Simulation summary

PBE+D3(BJ) run on tungsten disulphide (WS2) (space group P6_3/mmc), +1.2% biaxial strain in the (0001) plane finished: volume = 17.8 Å³/atom [lab value: unstrained WS2 (P63/mmc): volume = 17.68 Å³/atom (diffraction)]